Calculated properties

| crystal | symmetry | system | functional | result | measured |
|---|---|---|---|---|---|
| 4H-silver | - | - | LDA | density of states at the Fermi level 0.264 states/eV per atom | - |
| Mg6 Se7 Zn1 | #166 | - | PW91 | volume 20.9 Å³ per atom | - |
| lithium copper vanadate (LiCuVO₄) | #74 | -3% biaxial strain in the (010) plane | PBEsol | volume 9.7 Å³ per atom | unstrained LiCuVO4 (Imma): volume = 10.29 Å³/atom (diffraction) |
| Ag1 Ga1 Pt1 Zn1 | #216 | - | MACE-MPA-0 (machine-learned potential) | volume 15.9 Å³ per atom | - |